First-principles data

We ran TPSS on ScAl3N4 (P3m1) and found that its m<sub>h</sub>* (harmonic average over directions) is 1.375 mₑ.

We ran PBE+D3(BJ) on NbSeTe (P-6m2) (remark: without LO-TO splitting) and found that its highest-frequency Γ mode without LO–TO splitting is 289 cm⁻¹.

We ran DFT-LDA on InVS₂Se₂ (#8) (+0.75% uniaxial strain along [001]) and found that its near-Fermi-level density of states (DOS, window half-width ≈ 0.2 eV) is 0.323 states/eV per atom, its spin polarization around the Fermi energy is 55.32 % and its largest atomic spin magnetic moment is 2.018 μ_B.

We ran r2SCAN meta-GGA on B<sub>2</sub>PN (P-4m2) (-2.4% biaxial strain in the (001) plane) (remark: without LO-TO splitting) and found that its highest-frequency Γ mode without LO–TO splitting is 951 cm⁻¹.

We ran PBE0@PBE on Ge<sub>3</sub>HfO<sub>8</sub> (Immm) and found that its calculated lowest direct band-gap energy E<sub>dir</sub> is 4.124 eV.

We ran DFT (PBE) on Zr<sub>3</sub>RuFe (P6<sub>3</sub>/m) and found that its largest atomic spin magnetic moment is 0.000 μ_B.

When Sc<sub>3</sub>NiBC<sub>3</sub> (Cm) is calculated with SevenNet-0 (machine-learned potential) (remark: without LO-TO splitting), the highest-frequency Γ mode without LO–TO splitting is 1046 cm⁻¹.

When Ti<sub>2</sub>SSe<sub>3</sub> (P3m1) is calculated with PBE+D3(BJ), the near-Fermi-level density of states (DOS, window half-width ≈ 0.2 eV) is 0.294 states/eV per atom, the shear modulus (VRH average) is 31.60 GPa, the Young's modulus (Voigt–Reuss–Hill average) is 76.26 GPa, the elastic constant C<sub>11</sub> is 124.5 GPa, the elastic constant C<sub>12</sub> is 26.97 GPa and the elastic constant C<sub>13</sub> is 15.33 GPa.

When InScN2 (R3m) is calculated with PET-OMat-S (machine-learned potential), the elastic constant C<sub>44</sub> is 43.01 GPa, the VRH Poisson's ratio is 0.332, the polycrystalline longitudinal sound velocity is 6.175 km/s, the aggregate shear-wave velocity V<sub>S</sub> is 3.099 km/s and the Θ<sub>D</sub> (elastic) is 416.3 K.

When Ta<sub>2</sub>Re<sub>2</sub>S<sub>7</sub>Se (P3m1) is calculated with DFT (PBE), the near-Fermi-level density of states (DOS, window half-width ≈ 0.4 eV) is 0.707 states/eV per atom and the largest atomic spin magnetic moment is 0.000 μ_B.

We ran DFT (PBEsol) on half-Heusler YNiBi (F-43m) and found that its shear modulus (VRH average) is 55.26 GPa, its Young's modulus (Voigt–Reuss–Hill average) is 137.7 GPa, its elastic constant C<sub>11</sub> is 185.1 GPa, its elastic constant C<sub>12</sub> is 43.22 GPa, its elastic constant C<sub>44</sub> is 46.71 GPa and its VRH Poisson's ratio is 0.246.

Experimentally, GeO2 (P3121) has a volume of 13.54 Å³/atom (298 K, diffraction). When alpha-quartz GeO<sub>2</sub> is calculated with r2SCAN meta-GGA, the volume is 13.6 Å^3/atom.